First-principles data

Crystal  Space group  observed  Method  Remark  Result
Cs₂Te (cesium telluride)  #164  Cs2Te (Pnma): formation enthalpy = -363 kJ/mol (at 298.15 K, by solution calorimetry)  r2SCAN  -  formation energy -1.1 eV/atom
NiTi2Te5  Cmcm  -  r2SCAN+rVV10  -  net magnetic moment 0.0 μB/atom
BePtSe3  R3m  -  r2SCAN+rVV10  -  density 7.51 g/cm³; energy above competing phases 46 meV/atom; cohesive energy 4.22 eV/atom; states at Fermi level 0.28 per eV per atom
HgBe₄Se₅ (mercury beryllium selenide)  #36  -  r2SCAN+rVV10  -  formation energy -0.8 eV/atom
Mn5FeCo4  P4/mmm  -  r2SCAN  the magnetic order is undecided  net magnetic moment 1.8 μB/atom
ZnSc2S4  Imma  -  r2SCAN  -  formation energy -1.8 eV/atom
Be₄Ni₃Al₅O₁₆ (beryllium nickel aluminum oxide)  #2  -  HSE06  -  calculated least direct gap 2.44 eV; density 4.35 g/cm³; energy above competing phases 46 meV/atom
ordered Sn₀.₂₅Ge₀.₅Si₀.₂₅  #147  -  r2SCAN  -  volume 25 Å³/atom